DFT results

[GGA-PBEsol] Pd4Cu5 in C2/m: computed band gap = 0.00 eV
[HSE12] NbWMoSe6 in Cm, -3% biaxial strain in the (010) plane, other dimensions held: computed band gap = 0.00 eV
[GGA-PBEsol] Pd6Te5S in R32: computed band gap = 0.00 eV
[LDA] cadmium dolomite (Mg0.5Cd0.5CO3): computed band gap = 3.56 eV
[evGW@r2SCAN] C4H4Cl2 in P-1: computed band gap = 6.11 eV
[r2SCAN+SOC] Sn6CuTeSe in P-6: computed band gap = 0.00 eV
[GGA-PBEsol] SrLaCuS3 in Cmcm, [010] axis strained uniaxially by +0.8%: computed band gap = 1.33 eV; vs measured: unstrained SrLaCuS3 (alloy, Pnma): band gap = 1.86 eV (diffuse reflectance)
[PBEsol+D3(BJ)] CsKSF6 in P312, keeping the CsKSeF6 lattice: computed band gap = 4.05 eV